Simulation summary

## ZnMnIn2F6 (Fm-3m, No. 225)
PBEsol+SOC results
max. atomic spin moment m_s: 4.537 μ_B
maximum magnitude of the site-projected orbital moment: 0.000 μ_B

## TaFeBa2O6 (Fm-3m, No. 225)
LAK results
remark: not the ground state
max. atomic spin moment m_s: 4.170 μ_B

## NiIrBa2O6 (Fm-3m, No. 225)
HSE06 results
max. atomic spin moment m_s: 1.791 μ_B

## RbFeF6 (R-3m), on the lattice of RbRuF6
SCAN results
max. atomic spin moment m_s: 2.398 μ_B

## CuCrO2 (Cmcm), at 1.5 GPa
HSE06 results
max. atomic spin moment m_s: 2.836 μ_B
observed: CuCrO2 (R-3m) at ambient pressure: ordered moment = 2.8 μB (single crystal, for Cr, 5 K, neutron diffraction)

## rhombohedral FeBiO3
PBEsol+SOC results
max. atomic spin moment m_s: 3.645 μ_B
maximum magnitude of the site-projected orbital moment: 0.025 μ_B
observed: ordered moment = 4.11 μB (rhombohedrally distorted perovskite, single crystal, for Fe)

## ErNaSe2 (R-3m, No. 166)
HSE12s results
max. atomic spin moment m_s: 3.018 μ_B

## AlCoF6 (R-3, No. 148)
r²SCAN results
max. atomic spin moment m_s: 3.229 μ_B

## HgMn3Se3Te (P3m1)
optB88-vdW+SOC results
remark: not the ground state
max. atomic spin moment m_s: 4.347 μ_B
maximum magnitude of the site-projected orbital moment: 0.013 μ_B

## FeLiBr4 (I-4, No. 82), lattice parameters set to LiFeCl4 values
PBEsol+U results
max. atomic spin moment m_s: 3.851 μ_B

## Mn6SSe2Te3 (Pm, No. 6), lattice parameters set to Mg6SSe2Te3 values
r²SCAN results
max. atomic spin moment m_s: 4.590 μ_B

## TaFeO4 (I-4m2, No. 119)
MN15-L results
max. atomic spin moment m_s: 4.215 μ_B
observed: TaFeO4 (P42/mnm): ordered moment = 2.96 μB (for Fe, 77 K)

## MoVF6 (R-3, No. 148), uniaxial strain ε = +2.25% along [11-20]
HSE06 results
max. atomic spin moment m_s: 2.002 μ_B
strain energy E_s: 0.745 meV per atom
tension-positive uniaxial stress: 0.787 GPa

## PtMnF6 (R-3, No. 148)
HISS results
max. atomic spin moment m_s: 4.474 μ_B

## SnAg2CoSe4 (I-4, No. 82)
TASK results
remark: not the ground state
max. atomic spin moment m_s: 2.363 μ_B

## rhombohedral FeLaO3, uniaxial strain ε = -2% along [0001]
HSE12 results
max. atomic spin moment m_s: 4.232 μ_B
observed: unstrained FeLaO3 (Pnma): ordered moment = 4.4 μB (for Fe, 110 K, neutron powder diffraction)